DFT results

Q: What does r2SCAN give for rhombohedral K₄BaS₃ (space group R-3m, rhombohedral)?
A: The computed VBM–CBM gap is 2.9 eV.

Task: estimate the r2SCAN result for orthorhombic K₂FeP₂ (space group Ibam, orthorhombic).
Answer: computed VBM–CBM gap 0.0 eV

Q: What does r2SCAN give for A15 Mo₃Ge (space group Pm-3n, cubic)?
A: The computed VBM–CBM gap is 0.0 eV.
Experiment gives Mo3Ge (Pm-3n) a band gap of 0 eV (a metal, no gap).

Q: What does r2SCAN give for orthorhombic CsNbMoO₆ (space group Ima2, orthorhombic)?
A: The computed VBM–CBM gap is 3.1 eV.